GaPd2NaSe4 [Pmmn, #59], element: Na by HSE => avg. E_bind per Na atom 2.87 eV, average potential vs. Na metal for complete Na removal 2.87 V, volume change upon sodium uptake relative to the sodium-free structure 10.2 %, decomposition energy after full sodium extraction (negative if stable) 175 meV atom⁻¹, calculated Eg (Na fully extracted) 0.00 eV
Ir2RuPdTe8 [P21/m, #11] by r²SCAN+rVV10 => mass density 9.25 g/cc, signed distance to the hull of all other phases (positive above) 32 meV atom⁻¹, cohesion energy 4.19 eV atom⁻¹, total density of states (TDOS) at EF 0.30 per eV per atom
Al3ScTe6(10-10) surface [P-31c, #163] by r²SCAN+rVV10 (remark: may be polar) => surface energy 0.4 J m⁻²
AlAuTe2(110) surface [I-42d, #122] by r²SCAN => surface energy 0.2 J m⁻²
AlVP4O14 [P-1, #2] by r²SCAN+rVV10 => mean atomic volume 12 Å³ per atom
Ta40ScSb8Se8 [C2, #5] by r²SCAN => surface energy weighted by Wulff facet area fractions 0.56 J m⁻², Wulff area ratio A_{hkl}/A_total for the dominant form 76 %, degree of flatness of the equilibrium particle shape 6.05, degree of elongation of the equilibrium particle shape 1.01, sphericity of the equilibrium crystal shape 0.55, formation energy E_f of 5 nm NPs -0.136 eV atom⁻¹
LaSr3H9 [Pmma, #51] by r²SCAN => mass density 3.57 g/cc, signed distance to the hull of all other phases (positive above) 37 meV atom⁻¹, cohesion energy 2.97 eV atom⁻¹
IrOsTiMg [F-43m, #216] by r²SCAN => net spin moment 0.0 μ_B/atom
K2MgSnO4 [P2/c] by HSE => net spin moment 0.0 μ_B/atom
CaBa2B2N4(101) surface [P21/c, #14] by r²SCAN+rVV10 => ionization energy 3.1 eV
BiRh2Y5 [I4/mcm, #140] by r²SCAN (remark: the magnetic order is undecided) => net spin moment 0.1 μ_B/atom
BiSr2BaIBr2 [P4/mmm, #123] by HSE => calculated energy band gap 1.5 eV
Ga2Ca2SrSi2 [Immm, #71] by r²SCAN => formation energy from the elements -0.6 eV atom⁻¹
barium metatantalate [P63/mcm, #193] by r²SCANh => calculated energy band gap 5.7 eV [expt.: BaTa2O6 (orthorhombic): band gap 4.1 eV]
ScAg3Sb2S6 [R-3, #148] by r²SCAN+rVV10 => mean atomic volume 25 Å³ per atom
B20 osmium monosilicide, elements: metals by r²SCANh => formation energy of the most stable exchange antisite pair 2.22 eV
InNi2Sc2(201) surface [P4/mbm, #127] by RPBE => nitrogen adsorption energy calculated with the RPBE functional -1.10 eV
B14As3P11(31-2) surface [C2, #5] by r²SCAN+rVV10 => surface energy 2.2 J m⁻²
Th3Ba2As3S2 [I4/mmm, #139] by r²SCAN+rVV10 => incompressibility 76 GPa
LuNi [Cmcm] by r²SCAN => mean atomic volume 19 Å³ per atom
LaPd3Au2 [P6/mmm] by r²SCAN => mean atomic volume 19 Å³ per atom
Ta7Hf2KC9 [P4/mmm, #123] by r²SCAN (remark: the magnetic order is undecided) => net spin moment 0.0 μ_B/atom
UReB4 [Cmmm] by r²SCAN => mean atomic volume 10 Å³ per atom
ordered Sn0.5Ge0.5F4 [C2/m, #12] by r²SCAN+rVV10 => incompressibility 31 GPa
WZn3N4 [Pbca, #61] by r²SCAN => mean atomic volume 12 Å³ per atom
Zr25Co2Br48 [R3m, #160] by r²SCAN+rVV10 => mean atomic volume 25 Å³ per atom
L10-ordered IrMn by r²SCAN => max. atomic moment 3.42 μ_B, Js 0.00 T, magnitude of the spin polarization at the Fermi level 0.00 %, FM stabilisation energy against the most favourable competing order -185 meV per magnetic atom
VSrSi2O6 [C2/c, #15], neutral Si vacancy defect (Va_Si) by r²SCAN+U => change in net magnetic moment per vacancy 2 μ_B
GaZn10CuS12 [Cm, #8] by r²SCANh => mean atomic volume 20 Å³ per atom
Ti7PdSi16O48 [P1, #1] by r²SCANh => formation energy from the elements -3.0 eV atom⁻¹
tungsten(VI) oxide [R3, #146] by r²SCAN => formation energy from the elements -2.3 eV atom⁻¹ [expt.: WO3 (P21/c): formation enthalpy -2.1839 eV/atom (298 K, yellow form)]
praseodymium cobaltite [R-3c, #167] by r²SCAN => mean atomic volume 11 Å³ per atom [expt.: PrCoO3 (Pm-3m): volume 10.80 Å³/atom (diffraction)]